Calculated properties

Crystal, Symmetry, Case, Functional, Result, observed
monoclinic ZnN₂H₄Se, #4, -, DFT (PBEsol), crystal density 3.334 g/cm3; avg. NN distance rNN 1.339 angstrom; cell parameter a 3.871 angstrom; lattice constant b 6.386 angstrom; cell length c 7.214 angstrom; angle between the a and c axes of the conventional cell 99.89 degrees, ZnN2H4Se (hexagonal): density 2.63 g/cm³
trigonal Al₃As₂Sb, #156, -, DFT (r2SCAN), crystal density 3.903 g/cm3; avg. NN distance rNN 2.499 angstrom; cell parameter a 4.132 angstrom; cell length c 20.29 angstrom; Al-site bond length averaged over the 4 nearest neighbours 2.534 angstrom, -
rhombohedral tetraindium tritelluride, #166, -, DFT (PBEsol), crystal density 6.770 g/cm3; avg. NN distance rNN 3.052 angstrom; cell parameter a 4.307 angstrom; cell length c 38.57 angstrom, -
AuCu3-type YSn3, Pm-3m, -, DFT (PBEsol), crystal density 7.379 g/cm3; avg. NN distance rNN 3.284 angstrom; cell parameter a 4.644 angstrom; Y-site bond length averaged over the 12 nearest neighbours 3.284 angstrom, a = 4.667 Å (experimental value quoted from Kawashima et al.)
rhombohedral vanadium(II) selenide, #166, -, DFT (PBE), crystal density 5.889 g/cm3; avg. NN distance rNN 2.644 angstrom; cell parameter a 3.880 angstrom; cell length c 8.431 angstrom; Se-site bond length averaged over the 6 nearest neighbours 2.644 angstrom, -
tetragonal SnSrNb₂O₆, #123, -, DFT (r2SCAN), crystal density 6.140 g/cm3; avg. NN distance rNN 2.182 angstrom; cell parameter a 4.035 angstrom; cell length c 8.109 angstrom; Sn-site bond length averaged over the 12 nearest neighbours 2.885 angstrom, -
tetragonal VPd₃, #139, -, DFT (PBE), crystal density 10.44 g/cm3; avg. NN distance rNN 2.726 angstrom; cell parameter a 3.880 angstrom; cell length c 15.65 angstrom; V-site bond length averaged over the 12 nearest neighbours 2.752 angstrom, -
tetragonal ZrCoAs, #111, -, DFT (PBE), crystal density 7.186 g/cm3; avg. NN distance rNN 2.552 angstrom; cell parameter a 6.031 angstrom; cell length c 5.720 angstrom, -
rhombohedral Al₄Te₃, #166, -, PBE+D3(BJ), crystal density 4.947 g/cm3; avg. NN distance rNN 2.846 angstrom; cell parameter a 3.985 angstrom; cell length c 35.95 angstrom; Al-site bond distance averaged over the first neighbor shell 2.841 angstrom, -
TaNbSe5, Pm, -, DFT (PBEsol), crystal density 5.752 g/cm3; avg. NN distance rNN 2.491 angstrom; cell parameter a 5.102 angstrom; lattice constant b 4.960 angstrom; cell length c 8.041 angstrom; angle between the a and c axes of the conventional cell 108.4 degrees, -
tetragonal PbSc₂ZrO₆, #121, -, DFT (PBEsol), crystal density 6.498 g/cm3; avg. NN distance rNN 2.137 angstrom; cell parameter a 5.499 angstrom; cell length c 8.185 angstrom; Pb-site bond length averaged over the 20 nearest neighbours 3.090 angstrom, -
trigonal SnSi₂, #164, -, DFT (r2SCAN), crystal density 3.978 g/cm3; avg. NN distance rNN 2.462 angstrom; cell parameter a 4.057 angstrom; cell length c 10.24 angstrom; Sn-site bond length averaged over the 4 nearest neighbours 2.673 angstrom, -
VWO5, Pmn21, -, DFT (PBEsol), crystal density 5.931 g/cm3; avg. NN distance rNN 1.792 angstrom; cell parameter a 3.789 angstrom; lattice constant b 3.838 angstrom; cell length c 12.12 angstrom; V-site bond distance averaged over the first neighbor shell 1.614 angstrom, -
hexagonal AlSn, #187, -, DFT (PBE), crystal density 4.763 g/cm3; avg. NN distance rNN 2.944 angstrom; cell parameter a 4.276 angstrom; cell length c 3.208 angstrom; smallest separation between any tin atom and another atom 2.944 angstrom, -
AlCu, P4/nmm, -, DFT (PBEsol), crystal density 5.654 g/cm3; avg. NN distance rNN 2.516 angstrom; cell parameter a 3.197 angstrom; cell length c 5.202 angstrom; smallest separation between any copper atom and another atom 2.516 angstrom, AlCu (body-centered orthorhombic): density 5.13 g/cm³
GaInAl2N4, P2/m, -, DFT (PBEsol), crystal density 6.313 g/cm3; avg. NN distance rNN 2.085 angstrom; cell parameter a 5.212 angstrom; lattice constant b 3.008 angstrom; cell length c 5.235 angstrom; angle between the a and c axes of the conventional cell 109.3 degrees, -
TaTiNb2Cu4, P4mm, at 16 GPa, DFT (r2SCAN), crystal density 10.22 g/cm3; avg. NN distance rNN 2.539 angstrom; smallest first-neighbour distance of copper 2.404 angstrom; distance from Cu to its farthest first-shell neighbor 2.716 angstrom; volume change -8.527 %, -
orthorhombic CsCNSe, #62, -, DFT (PBEsol), crystal density 3.645 g/cm3; avg. NN distance rNN 1.832 angstrom; cell parameter a 8.084 angstrom; lattice constant b 6.367 angstrom; cell length c 8.423 angstrom; Se-site bond distance averaged over the first neighbor shell 1.790 angstrom, "a = 8.119, b = 6.339, c = 8.481 Å (single crystal, single-crystal X-ray diffraction, on the paper's own axes)"
PdCd3, Pm-3m, -, DFT (PBEsol), crystal density 10.22 g/cm3; avg. NN distance rNN 2.943 angstrom; cell parameter a 4.161 angstrom; Cd-site bond length averaged over the 12 nearest neighbours 2.943 angstrom, -
tetragonal RuFeSi₄, #123, -, DFT (PBE), crystal density 5.342 g/cm3; avg. NN distance rNN 2.338 angstrom; cell parameter a 3.698 angstrom; cell length c 6.119 angstrom; Fe-site bond length averaged over the 8 nearest neighbours 2.306 angstrom, -
ErTa, P-6m2, -, DFT (PBEsol), crystal density 13.69 g/cm3; avg. NN distance rNN 3.072 angstrom; cell parameter a 3.072 angstrom; cell length c 5.169 angstrom; Ta-site bond length averaged over the 12 nearest neighbours 3.103 angstrom, -
In4NPAs2, R3m, -, DFT (r2SCAN), crystal density 5.567 g/cm3; avg. NN distance rNN 2.442 angstrom; cell parameter a 4.091 angstrom; cell length c 40.38 angstrom; In-site bond distance averaged over the first neighbor shell 2.502 angstrom, -
hexagonal HfSi₂C₃, #186, -, DFT (PBEsol), crystal density 6.225 g/cm3; avg. NN distance rNN 1.933 angstrom; cell parameter a 3.208 angstrom; cell length c 16.20 angstrom; Hf-site bond length averaged over the 4 nearest neighbours 2.109 angstrom, -
orthorhombic LiCH₃S₃, #33, -, r²SCAN+D3(BJ), crystal density 1.362 g/cm3; avg. NN distance rNN 1.500 angstrom; cell parameter a 11.96 angstrom; lattice constant b 8.033 angstrom; cell length c 5.998 angstrom; S-site bond distance averaged over the first neighbor shell 1.514 angstrom, -